InGaP2 in P3m1 by PBE0 => calculated maximum bandgap in the neighbourhood of the Fermi energy 2.107 eV, calculated E_gap (HOMO-LUMO) 2.107 eV; vs expt.: In0.5Ga0.5P (alloy): band gap = 1.99 eV (13 K, direct)
LuGa3 in Pm-3m by PET-MAD-S 1.6 (machine-learned potential) => mean atomic volume 18 A^3/atom; vs expt.: volume = 18.11 Å³/atom (diffraction)
zinc-blende SiGe in F-43m, (110) surface, 7.9 Å film, hydrogen-capped by HSEsol => calculated electronic band gap 1.8 eV; vs expt.: Si0.5Ge0.5 (alloy, amorphous): optical gap = 1.43 eV (film, hydrogenated a-Si,Ge:H, about 50 at.% Ge, magnetron sputtered, Tauc plot)
(100)-oriented PtIrSi2 surface in Pmn21, #31, film 3.5 angstroms in thickness by DFT-PBE => density of states N(E) averaged over approximately E_F ± 0.4 eV 0.592 states/eV per atom